First-principles data

Q: What does GGA-PBE give for La$_{2}$Ni$_{2}$In (space group No. 65)?
A: The formation enthalpy is -0.46 eV/atom.

Task: estimate the HSE06+D3 result for TlPb$_{2}$O$_{2}$Br (space group No. 63).
Answer: computed minimum direct energy gap 2.89 eV, mass per unit volume 7.47 g/cm^3 and energy relative to competing phases 78 meV atom⁻¹

Task: estimate the r²SCAN+rVV10 result for RhTeCl (space group C2/m).
Answer: mean atomic volume 23.3 A^3/atom

Q: What does r²SCAN give for EuNi$_{2}$Ge$_{2}$ (space group No. 139)?
A: The mean atomic volume is 16.9 A^3/atom.

Task: estimate the r²SCAN result for the (01-12) surface of Pd3Te2 (space group R32).
Answer: E$_{surf}$ 0.62 J/m²

Task: estimate the GW (G₀W₀@r²SCAN) result for Rb4MgCdO4 (space group I222) (start: r²SCAN).
Answer: computed band gap E$_{g}$ 4.00 eV

Task: estimate the GGA-PBE result for the Ni Σ5(310) GB with Ta.
Answer: work of separation per unit area 4.22 J/m², solute segregation energy -1.14 eV per solute, embrittling potency ΔE$_{emb}$ -0.803 eV per solute and energy of segregation of the least tightly bound solute -1.14 eV

Q: What does r²SCAN give for TmRhSi$_{3}$ (space group No. 129)?
A: The mass per unit volume is 7.16 g/cm^3, the energy relative to competing phases is 161 meV atom⁻¹ and the density of states at the Fermi level is 0.39 per eV per atom.

Task: estimate the r²SCAN+rVV10 result for Ca2ZnSi2O7 (space group P-421m).
Answer: mean atomic volume 12.5 A^3/atom
As measured, it has a volume of 12.80 Å³/atom (diffraction).

Task: estimate the r²SCAN+rVV10 result for cubic CsHgCl3 (space group Pm-3m).
Answer: formation enthalpy -1.50 eV/atom

Q: What does r²SCAN give for CeNi$_{4}$In (space group No. 216)?
A: The mean atomic volume is 14.5 A^3/atom.

Q: What does GGA-PBE give for BaSi2 (space group P6/mmm)?
A: The mean atomic volume is 25.3 A^3/atom.
Experiment gives it a volume of 26.87 Å³/atom (diffraction).

Task: estimate the r²SCAN result for NdRh2Ge2 (space group I4/mmm) (remark: 4f moments left out).
Answer: net magnetic moment μ 0.00 μB per atom
As measured, it has a saturation moment per atom of 0.518 μB (in a saturating field, 4.2 K, extraction magnetometry).

Task: estimate the VASP (PBE, initial state) result for a surface with H$_{3}$CO–Si(O)–Si–NH$_{2}$ dimers.
Answer: Si 2p binding energy shift of the left atom 0.70 eV and Si 2p binding energy shift of the right atom 0.18 eV

Q: What does r²SCAN+U give for FeNbO$_{4}$ (iron orthoniobate) (space group No. 12)?
A: The formation enthalpy is -2.47 eV/atom.

Task: estimate the r²SCAN result for BaSrCdF$_{6}$ (space group No. 156).
Answer: mean atomic volume 16.2 A^3/atom

Q: What does our DFT code (PBEsol) give for SiO2: α-quartz with 2 F and 2 H added, and 1 O removed, in charge state +2, structure a57345?
A: The relative energy (starting structure = 0) is -1.12 eV.

Q: What does r²SCAN give for the AcInSi (105) surface (space group No. 109)?
A: The E$_{surf}$ is 0.76 J/m².

Q: What does GGA-PBEsol give for TiV$_{3}$MoAs$_{4}$ (space group No. 8)?
A: The formation enthalpy is -0.60 eV/atom.

Task: estimate the r²SCAN+rVV10 result for the BaPtSbH (10-11) surface (space group No. 156).
Answer: E$_{surf}$ 0.72 J/m²

Task: estimate the r²SCAN result for TaRh$_{2}$B (space group No. 62).
Answer: bulk modulus B 293 GPa

Q: What does r²SCAN, with faces that a learned potential relaxed and DFT didn't give for CuNiF$_{4}$ (space group No. 65)?
A: The formation energy of a 5 nm nanoparticle from MLIP-relaxed slabs (no DFT relaxation) is -1.955 eV/atom.

Q: What does r²SCAN+rVV10 give for FeAsP$_{3}$ (space group No. 4)?
A: The net magnetic moment μ is 0.00 μB per atom.

Q: What does r²SCAN give for TlCu$_{4}$Se$_{3}$ (space group No. 123)?
A: The net magnetic moment μ is 0.00 μB per atom.

Q: What does rev-vdW-DF2 give for Cu$_{2}$HfCl$_{6}$ (space group No. 147)?
A: The net magnetic moment μ is 0.00 μB per atom.

Q: What does G₀W₀@r²SCAN give for CaHgO$_{2}$ (space group No. 166) (start: r²SCAN)?
A: The lowest direct QP gap from one-shot GW starting from r2SCAN is 4.80 eV and the G₀W₀/r²SCAN gap difference E$_{g}$(direct) − E$_{g}$(fundamental) is 0.43 eV.

Task: estimate the VASP (PBEsol) result for silicon with gallium and phosphorus concentrations of 10^19.65 and 10^16 cm⁻³ respectively, grown at 1200 °C under a hydrogen partial pressure of 10^−4 bar and post-annealed at 600 °C.
Answer: log10 p (cm^-3) 19.65, acceptor level measured from the valence-band edge 0.0362 eV, solid solubility as log10(atoms/cm³) 20.35 and supersaturation of the dopant -0.258 eV

Task: estimate the r²SCAN result for Si: silicon with 3 N and 1 Si added, in charge state +1, structure 88b0df.
Answer: relative energy (starting structure = 0) -0.64 eV

Q: What does r²SCAN give for PaIr3B2 (space group P4/mmm)?
A: The mass per unit volume is 15.17 g/cm^3, the energy relative to competing phases is 406 meV atom⁻¹, the E$_{coh}$ per atom is 6.96 eV/atom and the density of states at the Fermi level is 0.55 per eV per atom.

Q: What does r²SCAN+rVV10 give for YGaBr (space group P-3m1)?
A: The computed band gap E$_{g}$ is 0.00 eV.

Task: estimate the r²SCAN result for the BeZnAl$_{6}$As$_{8}$ (10-10) surface (space group No. 156).
Answer: E$_{surf}$ 0.65 J/m²

Task: estimate the r²SCAN result for ThAsSe (space group No. 129).
Answer: formation enthalpy -1.64 eV/atom